crystal; symmetry; method; formation energy from the elements [eV/atom]; measured
G-phase Hf₆Ni₁₆Si₇; -; r2SCAN meta-GGA; -0.79; -
CuMg₂IrO₆; P1; r2SCAN meta-GGA; -1.61; -
HfMo3; Immm; r2SCAN meta-GGA; -0.06; -
Na3MnCr2S6; C2/m; r2SCAN meta-GGA; -1.21; -
Hf₂Rh; I4/mmm; r2SCAN meta-GGA; -0.64; Hf2Rh (Fd-3m): formation enthalpy -201 kJ/mol (give or take 0.016)
SrAmTiO₄; I4mm; r²SCAN+U; -3.30; -
KTm₂Cu₃Se₅; Cmcm; r2SCAN meta-GGA; -1.31; -
Cu₃Ag₇; Cm; r2SCAN meta-GGA; 0.06; -
KAgS₂; C2/c; r²SCAN+rVV10; -0.56; -
EuAg₂Al₃; P6/mmm; r2SCAN meta-GGA; -0.35; -
Ca3Pd3Al8; C2/m; r2SCAN meta-GGA; -0.59; -
Sr₂Au₃Sn₅; Ibam; r2SCAN meta-GGA; -0.52; -
BaMg₂IrIn; P4/mmm; r2SCAN meta-GGA; -0.40; -
Sc₁₅C₁₉; P4/mnc; r2SCAN meta-GGA; -0.56; -
KBa₂Ta₃O₁₀; P4/mmm; r2SCAN meta-GGA; -3.15; -
C₁₄H₁₀ClNO₃S; P1̄; r²SCAN+rVV10; -0.17; -
CaPd₂F₆; C2/c; r2SCAN meta-GGA; -2.25; -
SrCoGa5; P4/mmm; r2SCAN meta-GGA; -0.21; -
CoIrGaAl; P4mm; r2SCAN meta-GGA; -0.56; -
Ce(SO₄)₂·4H₂O; Fddd; r²SCAN+rVV10; -1.58; -
HfRh₄Zn₂Si; P4/mmm; r2SCAN meta-GGA; -0.83; -
C₁₂H₁₈F₁₂FeN₆Sb₂; R3̄; r²SCAN+rVV10; -0.80; -
Cs₂PoOF₄; Cmcm; r2SCAN meta-GGA; -2.45; -
TlAg₂CuF₆; P1̄; r²SCAN+U; -1.63; -
TaMnRuAl; P4mm; r2SCAN meta-GGA; -0.42; -
NiAs-type IrSn; P63/mmc; r2SCAN meta-GGA; -0.25; -
HgAuI3; P-1; r²SCAN+rVV10; -0.17; -
CeYBiO2; I4mm; r2SCAN meta-GGA; -2.90; -
K3La2AcSe6; C2/m; r²SCAN+rVV10; -2.09; -
KLuCu2Sb2; P-3m1; r²SCAN+rVV10; -0.60; -
Ba2Pb3O8; C2/m; r2SCAN meta-GGA; -1.69; -
BaCu₃Mn₄O₁₂; Im3̄; r²SCAN+U; -1.63; -